ZnIn2GeN4 (space group I-42m)
functional: MACE-MPA-0+D3(BJ) (machine-learned potential)
elastic constant C44: 77.38 GPa
VRH Poisson's ratio: 0.319
polycrystalline longitudinal sound velocity: 5.532 km s⁻¹
polycrystalline transverse sound velocity: 2.851 km s⁻¹
Debye temperature ΘD from the average sound velocity: 399.8 K

MnCu4Al5 (space group P4/mmm, tetragonal)
functional: PBEsol+SOC
electronic DOS in a window of about ±0.2 eV centered on the Fermi energy: 0.355 states/eV per atom
maximum local spin moment: 1.080 Bohr magnetons
largest absolute orbital contribution to an atom's magnetic moment: 0.023 Bohr magnetons

A15 Nb3Pt (space group Pm-3n, cubic), -3% biaxial strain parallel to (110)
functional: r²SCAN
volume per atom: 17 Å³ per atom
expt.: unstrained Nb3Pt (Pm-3n): volume 17.13 Å³/atom (diffraction)

LaScAl2O6 (space group P-3m1, trigonal), ε_[11-20] = +0.5%, uniaxial
functional: PET-OMat-S (machine-learned potential)
volume per atom: 12 Å³ per atom

Sm2NiZnO6 (space group C2/m, monoclinic)
functional: PBEsol
electronic DOS in a window of about ±0.2 eV centered on the Fermi energy: 1.320 states/eV per atom
electron spin polarization in an energy window around EF: 99.97 %
maximum local spin moment: 4.959 Bohr magnetons

Sr3V2O8 (space group C2)
functional: SOGGA11
calculated Eg (direct): 3.949 eV
expt.: Sr3V2O8 (R-3m): band gap 3.45 eV (powder, 295 K, UV-visible diffuse reflectance)

Rb3NbO4 (space group I-42m), +3% biaxial strain in the (100) plane
functional: PBEsol
remark: doubtful
hole conductivity effective mass (directional harmonic mean): 3.510 m_e

Ti2SnMoS8 (space group Pmm2, orthorhombic), in the unit cell of Ti2VMoS8
functional: r2SCAN+rVV10
reflectivity at 589 nm: 32.95 %
real refractive index (589 nm): 2.993
real refractive index (193 nm): 1.918
optical constant k at λ = 193 nm: 1.886

C46H26Br6N8O12 (space group P-1), at 1.5 GPa
functional: HSE06+D3(BJ)
volume per atom: 10 Å³ per atom

SrCa2Ga4 (space group Immm, orthorhombic)
functional: r²SCAN
electronic DOS in a window of about ±0.2 eV centered on the Fermi energy: 0.542 states/eV per atom

PdAgSn4 (space group P4/mmm, tetragonal)
functional: r²SCAN
B0: 74 GPa

Ti3TaCo4Ge4 (space group Pmm2, orthorhombic)
functional: PBEsol
formation enthalpy: -0.4 eV/atom

Ta2Nb3 (space group I4/mmm)
functional: HSEsol
volume per atom: 18 Å³ per atom

MgCdZn2O4 (space group Cmmm, orthorhombic)
functional: LDA
remark: doubtful
hole conductivity effective mass (directional harmonic mean): 0.813 m_e

Ni2Pd4Au3In3 (space group P3m1, trigonal)
functional: PET-OMat-S (machine-learned potential)
elastic constant C11: 190.6 GPa
elastic constant C12: 118.6 GPa
elastic constant C13: 85.08 GPa
elastic constant C33: 183.0 GPa
elastic constant C44: 13.74 GPa

Ba2VInAl2S8 (space group P-42m, tetragonal), in the unit cell of Sr2VInAl2S8
functional: r2SCAN+rVV10
magnetization M: 0.1 μB per atom

Hf2NbMo3 (space group R-3m, rhombohedral)
functional: r²SCAN
electronic DOS in a window of about ±0.2 eV centered on the Fermi energy: 0.559 states/eV per atom

C4H7BrINSe2 (space group Cc, monoclinic)
functional: HSE06
electron band mass: 3.70 m_e

Rb3MnCl5 (space group I4/mcm, tetragonal), in the unit cell of Cs3MnCl5
functional: r²SCAN
nearest-neighbor distance averaged over all atoms: 2.847 Å
d_avg (Rb site to first-shell neighbours): 3.640 Å

Ni6CuAgIn4 (space group I4/mmm, tetragonal), in the unit cell of Ni6CuAgAl4
functional: PBEsol
electronic DOS in a window of about ±0.4 eV centered on the Fermi energy: 0.445 states/eV per atom
GH: 75.22 GPa
modulus of elasticity (Hill average): 209.0 GPa
elastic constant C11: 478.7 GPa
elastic constant C12: 169.1 GPa
elastic constant C13: 300.8 GPa

CaCoNiSi2 (space group I-4)
functional: TASK
magnetization M: 0.1 μB per atom

Ag3PS4 (silver orthothiophosphate) (space group Pmn21, orthorhombic), -3.6% [010] uniaxial strain, lateral dimensions fixed
functional: HSE06
calculated Eg (direct): 2.437 eV
expt.: unstrained Ag3PS4 (Pmn21): band gap 2.43 eV (powder, diffuse reflectance)

V3Se (space group I-42m, tetragonal), +4.5% [001] uniaxial strain, lateral dimensions fixed
functional: HISS
electronic DOS in a window of about ±0.4 eV centered on the Fermi energy: 0.451 states/eV per atom

YPd (space group Cmcm, orthorhombic)
functional: optB88-vdW
volume per atom: 22 Å³ per atom